Simulation summary

At the SevenNet-0 (machine-learned potential) level, HfTa2Nb2C5 (space group R3m) (remark: without LO-TO splitting) shows a highest-frequency Γ mode without LO–TO splitting of 628 cm^-1. At the PET-MAD-S 1.6+D3(BJ) (machine-learned potential) level, CdMg3S3Se (space group P3m1) (remark: without LO-TO splitting) shows a highest-frequency Γ mode without LO–TO splitting of 401 cm^-1. At the EAM (force field) level, Fe2CoPt (space group #47) (remark: without LO-TO splitting) shows a highest-frequency Γ mode without LO–TO splitting of 281 cm^-1. According to PET-MAD-S 1.6 (machine-learned potential), ordered Nb0.5Ta0.5C (space group #123) (remark: without LO-TO splitting) has a highest-frequency Γ mode without LO–TO splitting of 515 cm^-1. At the GGA-PBEsol level, ordered In0.75Ga0.25P (space group #8) (remark: without LO-TO splitting) shows a highest-frequency Γ mode without LO–TO splitting of 352 cm^-1. According to GGA-PBEsol, alarsite (AlAsO4) (keeping the AlPO4 lattice) (remark: without LO-TO splitting) has a highest-frequency Γ mode without LO–TO splitting of 993 cm^-1. According to SevenNet-0 (machine-learned potential), Hf3ZrSe8 (space group Amm2) (remark: without LO-TO splitting) has a highest-frequency Γ mode without LO–TO splitting of 189 cm^-1. At the GGA-PBEsol level, ordered Sn0.5Ge0.5O2 (space group #65) (remark: without LO-TO splitting) shows a highest-frequency Γ mode without LO–TO splitting of 786 cm^-1. At the rigid-ion Morse (force field) level, BaSr2Zr3O9 (space group P4/mmm) (remark: without LO-TO splitting) shows a highest-frequency Γ mode without LO–TO splitting of 879 cm^-1. At the r²SCAN level, ordered PtGe0.5Si0.5 (space group #123) (remark: without LO-TO splitting) shows a highest-frequency Γ mode without LO–TO splitting of 163 cm^-1. At the PET-MAD-S 1.6 (machine-learned potential) level, HfW3Ge2Si6 (space group Cm) (remark: without LO-TO splitting) shows a highest-frequency Γ mode without LO–TO splitting of 389 cm^-1. At the BLYP level, layered LiCoO2 (-1.5% biaxial strain parallel to (11-20)) (remark: without LO-TO splitting) shows a highest-frequency Γ mode without LO–TO splitting of 568 cm^-1. In experiments on unstrained LiCoO2 (rhombohedral layered, R-3m), the highest zone-centre phonon is 595 cm⁻¹ (Raman spectroscopy). At the r²SCAN+rVV10 level, trigonal Te (remark: without LO-TO splitting) shows a highest-frequency Γ mode without LO–TO splitting of 137 cm^-1. In experiments on it, the highest zone-centre phonon is 141 cm⁻¹ (Raman at room temperature). According to PET-OMat-S (machine-learned potential), ordered Ga0.5Al0.5Sb (space group #115) (remark: without LO-TO splitting) has a highest-frequency Γ mode without LO–TO splitting of 319 cm^-1. According to GGA-PBE, GeHfO4 (space group #14) (remark: without LO-TO splitting) has a highest-frequency Γ mode without LO–TO splitting of 773 cm^-1. At the GGA-PBEsol level, ordered Zn0.5Hg0.5Se0.5Te0.5 (space group #160) (remark: without LO-TO splitting) shows a highest-frequency Γ mode without LO–TO splitting of 175 cm^-1. At the SevenNet-l3i5 (machine-learned potential) level, a sheet of FeSe (remark: without LO-TO splitting) shows a highest-frequency Γ mode without LO–TO splitting of 313 cm^-1. According to PET-OMAD-S (machine-learned potential), ordered Zr0.5Ti0.5O2 (space group #65) (shear strain of +4.5% between the [100] and [010] directions) (remark: without LO-TO splitting) has a highest-frequency Γ mode without LO–TO splitting of 770 cm^-1. Measurements on unstrained Zr0.5Ti0.5O2 (zirconium titanate, Zr/Ti disordered, Pbcn) find a highest zone-centre phonon of 790 cm⁻¹ (powder, Raman spectroscopy). At the LDA level, B2NP (space group #187) (remark: without LO-TO splitting) shows a highest-frequency Γ mode without LO–TO splitting of 1382 cm^-1. At the GGA-PBE level, a sheet of WS2 (remark: without LO-TO splitting) shows a highest-frequency Γ mode without LO–TO splitting of 426 cm^-1. At the MACE-MPA-0 (machine-learned potential) level, TaZrSi2 (space group R-3m) (-2% biaxial strain in the (0001) plane) (remark: without LO-TO splitting) shows a highest-frequency Γ mode without LO–TO splitting of 359 cm^-1. At the PBE+D4 level, ordered CdS0.5Te0.5 (space group #156) (remark: without LO-TO splitting) shows a highest-frequency Γ mode without LO–TO splitting of 256 cm^-1. At the GGA-PBE level, ordered Hf0.5Zr0.5Se2 (space group #11) (remark: without LO-TO splitting) shows a highest-frequency Γ mode without LO–TO splitting of 229 cm^-1. According to MACE-MPA-0 (machine-learned potential), Fe7Ni (space group #65) (remark: without LO-TO splitting) has a highest-frequency Γ mode without LO–TO splitting of 254 cm^-1.